First-principles data

Ni5Ge [Cmmm] / r2SCAN meta-GGA / unit-cell parameter a: 3.556 Å / b-axis lattice constant: 10.43 Å / cell length c: 3.519 Å / ρ: 9.318 g/cc / average distance from each atom to its closest neighbor: 2.467 Å
Ba2Ir2RhAuB4 [C222] / r2SCAN meta-GGA / unit-cell parameter a: 5.487 Å / b-axis lattice constant: 11.82 Å / cell length c: 5.485 Å / ρ: 9.359 g/cc / average distance from each atom to its closest neighbor: 2.349 Å
zircon-type LuPO4 [I41/amd], under 4 GPa pressure / r2SCAN meta-GGA / unit-cell parameter a: 6.731 Å / cell length c: 5.928 Å / ρ: 6.675 g/cc / average distance from each atom to its closest neighbor: 1.651 Å / minimum first-shell coordination distance d_min of O: 1.535 Å / first-shell O bond distance (max.): 1.535 Å; vs observed: LuPO4 (I41/amd) at ambient pressure: a = 6.783, c = 5.947 Å (diffraction), density 6.53 g/cm³
Sn3Pt2S8Se2 [P3m1] / r2SCAN+D3(BJ) / unit-cell parameter a: 3.643 Å / cell length c: 28.50 Å / ρ: 5.883 g/cc / average distance from each atom to its closest neighbor: 2.516 Å / minimum first-shell coordination distance d_min of Pt: 2.409 Å / first-shell Pt bond distance (max.): 2.485 Å
Hf2Ti2CN [Pm] / r2SCAN meta-GGA / unit-cell parameter a: 5.173 Å / b-axis lattice constant: 3.196 Å / cell length c: 5.180 Å / ρ: 9.284 g/cc / average distance from each atom to its closest neighbor: 2.153 Å / lattice parameter β (conventional cell): 90.04 degrees
LaCoPoO6 [P312], under biaxial strain of +1.5% in the (0001) plane / r2SCAN meta-GGA / unit-cell parameter a: 5.268 Å / cell length c: 5.168 Å / ρ: 6.722 g/cc / average distance from each atom to its closest neighbor: 1.990 Å / minimum first-shell coordination distance d_min of La: 2.456 Å / first-shell La bond distance (max.): 2.456 Å
Sn2Ge7Si [Imm2] / r2SCAN meta-GGA / unit-cell parameter a: 4.117 Å / b-axis lattice constant: 20.61 Å / cell length c: 5.846 Å / ρ: 5.182 g/cc / average distance from each atom to its closest neighbor: 2.486 Å / mean Sn–neighbor distance (4 nearest neighbors): 2.613 Å
IBr3 [P-1] / HSE06+D3 / unit-cell parameter a: 5.829 Å / b-axis lattice constant: 6.412 Å / cell length c: 8.879 Å / ρ: 3.946 g/cc / average distance from each atom to its closest neighbor: 2.609 Å / minimum first-shell coordination distance d_min of Br: 2.523 Å